Simulation summary

When Re3N [P-6m2] is calculated with RPBE, the a-axis length is 2.8394 Å and the lattice constant c is 7.1925 Å. When Re3N (P-6m2) is measured, a = 2.811, c = 7.154 Å.